Simulation summary

rock-salt yttrium monosulfide in No. 225; PBEsol; density of states within about 0.2 eV of the Fermi energy: 0.438 states/eV per atom; average Fermi velocity: 9.013 10⁵ m/s; VRH shear modulus G: 49.74 GPa; E_VRH: 128.7 GPa; stiffness matrix element C11: 262.9 GPa; stiffness matrix element C12: 24.92 GPa; vs experiment: shear modulus 48.88 GPa (NaCl type, polycrystal), Young's modulus 125.5 GPa (single crystal, isotropic average of ultrasonic single-crystal elastic constants), C11 250 GPa, C12 20 GPa
TaSiC2 in No. 156; PET-MAD-S 1.6 (machine-learned potential); VRH shear modulus G: 95.10 GPa; E_VRH: 248.0 GPa; stiffness matrix element C11: 359.0 GPa; stiffness matrix element C12: 92.58 GPa; stiffness matrix element C13: 161.0 GPa; stiffness matrix element C33: 357.5 GPa
ScGaN2 in No. 160; PET-OMat-S (machine-learned potential); formation energy: -1.02 eV per atom
SnSiO4 in No. 82, -3.6% uniaxial strain along [001]; r2SCAN; energy difference ΔE with respect to the unstrained lattice: 1.792 meV atom⁻¹; uniaxial tensile stress (negative in compression): -0.753 GPa
B2 MgLa; r2SCAN; electron-phonon coupling constant λ: 0.629; electron MFP at 300 K: 2.903 nm
Ti2WRu3 in No. 123; PET-OMat-S (machine-learned potential); VRH shear modulus G: 107.2 GPa; E_VRH: 279.4 GPa; stiffness matrix element C11: 401.3 GPa; stiffness matrix element C12: 137.8 GPa; stiffness matrix element C13: 171.5 GPa; stiffness matrix element C33: 355.9 GPa
LaIn3 in No. 221; PET-OMAD-S (machine-learned potential); VRH shear modulus G: 27.34 GPa; E_VRH: 70.91 GPa; stiffness matrix element C11: 89.32 GPa; stiffness matrix element C12: 42.53 GPa; stiffness matrix element C44: 30.35 GPa; Poisson's ratio (Voigt–Reuss–Hill average): 0.297
tetragonal zirconium dihydride; PBE; density of states within about 0.2 eV of the Fermi energy: 0.210 states/eV per atom; average Fermi velocity: 4.307 10⁵ m/s; Drude plasma energy ħω_p averaged over directions: 3.644 eV; ωp (basal plane): 3.588 eV; c-axis unscreened plasma energy: 3.753 eV; direction-averaged ρλ: 19.39 10⁻¹⁶ Ω m²
Ga2InP3 in No. 156; r2SCAN; formation energy: -0.44 eV per atom
LaSnPb2 in No. 123; PET-OMAD-S (machine-learned potential); VRH shear modulus G: 11.49 GPa; E_VRH: 31.93 GPa; maximum zone-centre vibrational frequency of the computational cell: 116.4 cm^-1; excess enthalpy over a mechanical mixture of Pm-3m LaPb3 and Pm-3m LaSn3: -0.601 meV atom⁻¹; Poisson's ratio (Voigt–Reuss–Hill average): 0.390; vL (polycrystal): 2.550 km s⁻¹
tetragonal lanthanum dicarbide in No. 139; PET-OMAD-S (machine-learned potential); volume per atom: 16.6 Å3/atom; vs experiment: volume 16.95 Å³/atom (diffraction)
hcp silver in No. 194, +2% uniaxial strain along [1-100]; EAM (force field); volume per atom: 17.2 Å3/atom; vs experiment: unstrained Ag (P63/mmc): volume 17.81 Å³/atom (diffraction)
WMoAgAl5 in No. 123, on the lattice of WMoCuAl5; PBEsol; density of states within about 0.2 eV of the Fermi energy: 0.149 states/eV per atom
CoRhAl3 in No. 156; PBEsol; volumetric mass density: 5.647 g cm⁻³; average nearest-neighbor distance: 2.454 angstrom; unit-cell parameter a: 4.072 angstrom; lattice parameter c: 4.972 angstrom; Rh-site bond length averaged over the 11 nearest neighbours: 2.594 angstrom
AgCuSn2 in No. 156; SevenNet-0 (machine-learned potential) (remark: doubtful: the cell is unstable against strain in DFT); stiffness matrix element C11: 39.40 GPa; stiffness matrix element C12: 46.51 GPa; stiffness matrix element C13: 48.97 GPa; stiffness matrix element C33: 45.13 GPa; stiffness matrix element C44: -4.50 GPa
YSeH in P-6m2, +2.4% uniaxial strain along [11-20], other dimensions held; PBE0@PBE; computed direct gap Eg,dir: 3.311 eV